Calculated properties

PbPd3 (Pm-3m)
functional: the RPA on the volume (on r²SCAN's orbitals)
V_RPA: 16.54 A^3/atom
experimental value: volume = 16.16 Å³/atom (diffraction)